First-principles data

Within optB88-vdW, the (100) surface of LaRhSi₃ (lanthanum rhodium silicide) (I4mm, tetragonal) (6.4-Å-thick slab) is found to have a calculated E_g of 0.00 eV. Experimentally, bulk LaRhSi3 (I4mm) has a band gap of 0 eV (a metal, no gap). The (100) surface of ordered Mg₀.₈Zn₀.₂O (C2/m, monoclinic) (4.3-Å-thick slab) was studied in DFT (PBEsol), where its ⟨d_NN⟩ equals 1.855 Å, its film thickness t from the outermost nuclear positions equals 3.376 Å and its shortest interatomic contact equals 1.809 Å.